We ran r²SCAN on half-Heusler PbAuEr (remark: 4f moments left out) and found that its net magnetization is 0.0 Bohr magnetons per atom. As measured, Ba3Nb2O8 (R-3m) has a volume of 17.29 Å³/atom (diffraction). We ran r²SCAN on the barium niobium oxide Ba3Nb2O8 (R-3) and found that its V/N is 17 Å³ per atom. When the scandium iron arsenide Sc6FeAs2 (P-62m) is calculated with PBEsol, the density is 4.62 g/cm³, the formation energy with respect to competing phases is -4 meV per atom and the density of states at the Fermi energy is 1.17 per eV per atom. When Cr7(PO4)6 (P-1) is calculated with r2SCANh, the calculated bandgap energy is 1.5 eV. We ran r2SCAN+rVV10 on Y6Fe2In (Immm) (remark: the magnetic order is undecided) and found that its maximum on-site magnetic moment is 2.45 μ_B, its magnetization is 0.10 T, its magnitude of the spin polarisation of the Fermi-level density of states is 21 % and its min(E_non-FM) − E_FM is 3 meV per magnetic atom. We ran r²SCAN on a neutral Mg vacancy in La2MgGeO6 (R-3) and found that its change in net magnetic moment per vacancy is 0.00 μ_B. We ran r2SCAN+rVV10 on the (110) surface of Ce2SeS (P4/mmm) and found that its work function φ is 2.4 eV. When the (112) face of diplatinum silicide (Pt2Si) (I4/mmm) is calculated with RPBE, the surface energy σ is 1.2 J/m^2.